Simulation summary

We ran r2SCAN on intermetallic MnCu₅ (Cmmm, #65) and found that its density of states within about 0.2 eV of the Fermi level is 0.351 states/eV per atom, its spin polarisation near the Fermi level is -15.02 % and its largest spin moment on one atom is 4.006 μB.
When HfTaCSb (P-6m2) is calculated with PET-OMat-S (machine-learned potential), the lowest optical phonon at the zone centre (negative if imaginary) is 56.58 cm⁻¹.
When AgSeO₃ (P2₁/m, #11) (+4.5% equibiaxial strain in (001)) is calculated with HSE06, the lowest optical phonon at the zone centre (negative if imaginary) is -310.9 cm⁻¹.
We ran r2SCAN on Cu2ZnSiS2Te2 (C2) (+1.5% biaxial strain in the (001) plane) and found that its calculated band gap is 1.0 eV.
We ran r2SCAN on hafnium telluride (HfTe₄) (P4/mcc, #124) and found that its volume is 32 Å³ per atom.
When Ti2PtPd (Cmmm) is calculated with r2SCAN+rVV10, the volume is 15 Å³ per atom.
We ran PBEsol on silver zinc indium oxide (AgZn₂InO₄) (I-42m, #121) (under uniaxial strain of -3% in the [110] direction) and found that its volume is 14 Å³ per atom.
We ran r2SCAN on CdIn₂SiO₆ (R3, #146) (ε_biax = +2.25% in the (0001) plane, all other strains zero) and found that its lowest optical phonon at the zone centre (negative if imaginary) is 86.48 cm⁻¹, its mean electronic relative permittivity is 4.372 and its long-wavelength refractive index (mean over directions) is 2.091.
Experiment gives unstrained CrPt3 (Pm-3m) a volume of 14.52 Å³/atom (diffraction). We ran PBEsol on L12 CrPt3 (Pm-3m) (+1.5% biaxial strain in the (110) plane) and found that its volume is 15 Å³ per atom.
We ran vdW-DF on LaInCu2O4 (P2/m) and found that its calculated band gap is 1.4 eV.
We ran r2SCAN on MgAg₂SiS₄ (P-42m, #111) and found that its hole mass (harmonic mean over directions) is 1.130 m_e, its shear modulus (Hill average) is 18.75 GPa, its Young's modulus (Hill average) is 51.24 GPa, its elastic constant C11 is 80.57 GPa and its elastic constant C12 is 57.22 GPa.
Experiment gives TaB2 (P6/mmm) a volume of 8.90 Å³/atom (diffraction). We ran PET-MAD-S 1.6 (machine-learned potential) on AlB2-type tantalum diboride and found that its volume is 9 Å³ per atom.
When Mg₂ScWSO₅ (P1, #1) is calculated with HSE06, the density of states within about 0.4 eV of the Fermi level is 0.232 states/eV per atom and the energy of mixing from Mg2ScWO6 and Mg2ScWS6 in the R3 structure is 61.86 meV/atom.
We ran PBEsol on NaLiPdF6 (P312) (remark: without LO-TO splitting) and found that its top optical phonon is 594 cm⁻¹.
When magnesium zirconium nitride (Mg₂ZrN₂) (P-3m1, #164) (under uniaxial strain of -1% in the [0001] direction) is calculated with rSCAN, the volume is 13 Å³ per atom.
We ran MACE-MPA-0 (machine-learned potential) on tin selenide (Sn₄Se₅) (I4/m, #87) and found that its shear modulus (Hill average) is 16.86 GPa, its Young's modulus (Hill average) is 43.81 GPa, its elastic constant C11 is 66.53 GPa, its elastic constant C12 is 19.29 GPa, its elastic constant C13 is 17.53 GPa and its elastic constant C33 is 87.24 GPa.
We ran optB88-vdW on Pt6GaSb (Fm-3m) (remark: doubtful: it includes the strain energy of another functional's geometry) and found that its energy of formation is -0.2 eV per atom.
We ran SevenNet-l3i5 (machine-learned potential) on ordered K₀.₅Na₀.₅MgGe₂O₅F (C2/m, #12) and found that its volume is 14 Å³ per atom.
We ran r2SCANh on ordered In₀.₂₅Al₀.₇₅N (P3m1, #156) (uniaxial [0001] strain of +3%, laterally clamped) and found that its calculated smallest direct gap is 2.200 eV.
When MgIn₂S₄ (magnesium thioindate) (P-42m, #111) is calculated with BLYP (remark: doubtful), the hole mass (harmonic mean over directions) is 0.635 m_e.
We ran LDA on Si₂CGe (I-42d, #122) (-1.5% equibiaxial strain in (001)) and found that its energy relative to the unstrained cell is 5.170 meV/atom and its mean in-plane stress, positive in tension is -3.836 GPa.
We ran HSE06 on InGa2AlAs4 (Amm2) and found that its energy of formation is -0.5 eV per atom.
When intermetallic V₆AlZn (Pm-3, #200) is calculated with WC (remark: doubtful: it includes the strain energy of another functional's geometry), the energy of formation is -0.1 eV per atom.
When D03 Cu₃Al (+1% equibiaxial strain in (111)) is calculated with HSE06, the lowest optical phonon at the zone centre (negative if imaginary) is 145.2 cm⁻¹.
We ran MS-PBEl on PdGe (P213) (remark: doubtful: the cell isn't fully relaxed) and found that its calculated band gap is 0.0 eV.
When CsMgAs (P4/nmm) is calculated with PBEsol, the volume is 30 Å³ per atom.
When Hf₂SnS₃Se₃ (P3m1, #156) is calculated with rVV10, the shear modulus (Hill average) is 22.44 GPa, the Young's modulus (Hill average) is 55.93 GPa, the elastic constant C11 is 116.3 GPa, the elastic constant C12 is 27.97 GPa and the elastic constant C13 is 12.83 GPa.
We ran r2SCAN on In3AlAs2Sb2 (Cmm2) (-1% uniaxial strain along [010]) (remark: without LO-TO splitting) and found that its top optical phonon is 310 cm⁻¹.
When SrCu₂SiS₄ (I-42m, #121) (ε_biax = +3.6% in the (001) plane, all other strains zero) is calculated with HSE06, the lowest optical phonon at the zone centre (negative if imaginary) is 26.67 cm⁻¹.
We ran SevenNet-l3i5 (machine-learned potential) on CdYAl4 (Immm) and found that its energy of formation is -0.2 eV per atom.
We ran r2SCAN on Cd6SeTe5 (R3) and found that its density is 5.642 g/cm³, its mean distance to the nearest neighbour is 2.765 Å, its lattice constant a is 7.936 Å, its lattice constant c is 22.53 Å and its mean distance from the Cd site to its 4 nearest neighbours is 2.811 Å.
We ran r2SCAN on Cs2GeCl5Br (I4mm) (-0.8% uniaxial strain along [110]) and found that its volume is 31 Å³ per atom.